Computed values

rVV10 gives C6Al2Cl10N2S4 in P-1 (0.5 GPa) a volume of 21.0 Å³ per atom. When C6Al2Cl10N2S4 (P-1) at ambient pressure is measured, the volume is 22.63 Å³/atom (293 K, diffraction).
DFT (r2SCAN) gives sodium cyanide (NaCN) in Cc (0.5 GPa) a calculated band gap of 5.49 eV.
hybrid DFT (HSE06) gives ZnAl2S2TeSe in P1 a calculated band gap of 3.06 eV.
DFT-PBEsol predicts that full-Heusler MnCo2Al ((110) in-plane biaxial strain of +1.6%, no out-of-plane cell relaxation) (remark: doubtful) has a spin polarisation near the Fermi level of 77.19 %.
PET-OMAD-S (machine-learned potential) predicts that TiRuAl in Amm2 has an energy of formation of -0.42 eV per atom.
PBEsol+D3 predicts that LiClF6 in R-3 (remark: doubtful: it relaxed to a cell whose proportions differ from the given one's by over 8%) has a hole mass (harmonic mean over directions) of 2.917 m_e.
HSE06+D3 gives C2ClNO in P-1 (0.5 GPa) a volume of 17.5 Å³ per atom.
HISS predicts that C9H10As2 in P2_1 (remark: doubtful) has a mean electron mass of 2.73 electron masses.
DFT-PBEsol predicts that mercury magnesium sulfide (HgMg4S5) in I-4 (+4.5% [110] uniaxial strain, lateral dimensions fixed) has a calculated band gap of 2.08 eV.
MACE-MPA-0 (machine-learned potential) predicts that the Hf-Pd-Ni compound Hf3PdNi2 in P4/mmm has a lowest optical phonon at the zone centre (negative if imaginary) of 49.49 cm⁻¹.
PBE0-1/3 predicts that cotunnite HfO2 in Pnma (+3% biaxial strain in the (001) plane) has a calculated band gap of 6.55 eV. As measured, unstrained HfO2 (monoclinic, P21/c) has a band gap of 5.8 eV.
DFT-PBEsol gives strontium calcium silver oxide (SrCaAg2O4) in C2/m an energy relative to the P-1 order of 16.76 meV/atom.
DFT (LDA) predicts that the Ni-Pt-In compound NiPt6In in P4/mmm (+2% (100) biaxial strain) has a density of states within about 0.2 eV of the Fermi level of 1.293 states/eV per atom.
SCAN predicts that Rb2O in I41/amd (remark: doubtful: it includes the strain energy of another functional's geometry) has an energy of formation of -0.91 eV per atom. As measured, Rb2O (antifluorite, Fm-3m) has a formation enthalpy of -330 kJ/mol, or -1.14 eV/atom (298 K).
hybrid DFT (HSE06) predicts that the Cu-Ga-Sn compound Cu2Ga2Sn in P-3m1 (at the lattice parameters of Rh2Ga2Sn) has a calculated band gap of 0.00 eV.
r²SCAN+D3(BJ) predicts that In2GaTeSe2 in Cm has a hole mass (harmonic mean over directions) of 0.222 m_e.
SG4 gives C12H14N4O6Zn in P-1 (1 GPa) a calculated band gap of 2.26 eV.
SevenNet-l3i5 (machine-learned potential) gives LiHg2AlSe4 in I-4 a shear modulus (Hill average) of 13.61 GPa, a Young's modulus (Hill average) of 36.24 GPa, an elastic constant C11 of 47.09 GPa, an elastic constant C12 of 30.51 GPa, an elastic constant C13 of 29.55 GPa and an elastic constant C33 of 48.93 GPa.
SCAN gives yttrium orthotantalate (YTaO4) in Cmc2_1 (uniaxial strain ∥ [001]: -3%) a calculated band gap of 4.03 eV. In experiments on YTaO4 (phase not stated), the optical gap is 5.1 eV (undoped, absorption and luminescence spectra).
DFT-PBEsol predicts that the Nb-Fe-Al compound NbFe2Al in P4/mmm (remark: without LO-TO splitting) has a top optical phonon of 395 cm⁻¹.
MACE-MPA-0 (machine-learned potential) predicts that CaHfSiO5 in C2/c (remark: without LO-TO splitting) has a top optical phonon of 946 cm⁻¹.
DFT (r2SCAN) gives HfZrNi2Au in Cmmm (-1% biaxial strain in the (001) plane) a volume of 15.8 Å³ per atom.
DFT-PBEsol gives Ga5PAs4 in Imm2 (+3% (001) biaxial strain) a volume of 22.8 Å³ per atom.
optPBE-vdW gives barium iron tin oxide (Ba3FeSn2O9) in P-3m1 (uniaxial strain ∥ [11-20]: +1.6%) a net moment of 0.27 μB per atom.
BEEF-vdW gives the Ti-Co-Ru-Al compound Ti3Co3RuAl in C222_1 ([100]–[010] shear strain: +6.75%) a net moment of 0.24 μB per atom.
DFT-PBEsol gives Ga6AlAs6Sb in R3m (-3% (11-20) biaxial strain) a calculated band gap of 0.00 eV.
GW (G0W0@r²SCAN) predicts that C14H8Se2 in P2_1/c (+2% (100) biaxial strain) has a calculated band gap of 4.26 eV.
DFT-PBEsol predicts that magnesium mercury selenide (MgHg5Se6) in R3 has a volume of 28.5 Å³ per atom.
DFT-PBEsol predicts that the Ta-Nb-W-Cu compound TaNb2W4Cu in R-3m has a density of states within about 0.2 eV of the Fermi level of 0.567 states/eV per atom, a shear modulus (Hill average) of 88.74 GPa, a Young's modulus (Hill average) of 237.8 GPa, an elastic constant C11 of 381.2 GPa, an elastic constant C12 of 195.6 GPa and an elastic constant C13 of 164.4 GPa.
DFT-PBEsol gives the Pd-Ni-Bi compound Pd6NiBi in P4/mmm (uniaxial strain ∥ [001]: +1%) a density of states within about 0.2 eV of the Fermi level of 1.439 states/eV per atom, a spin polarisation near the Fermi level of -42.18 %, a largest spin moment on one atom of 0.708 μB, a magnetocrystalline anisotropy per volume (positive for an easy axis) of -0.602 MJ/m³, an orbital moment of the most magnetic element of 0.093 μB and an energy relative to the unstrained cell of 0.289 meV/atom.
rev-vdW-DF2 gives Co3GeTe2 in P63/mmc a volume of 17.7 Å³ per atom.
PBEsol+DMFT gives ruthenium titanium tantalum oxide (RuTiTaO6) in P4_2nm (-1.5% (001) biaxial strain) a calculated band gap of 0.69 eV.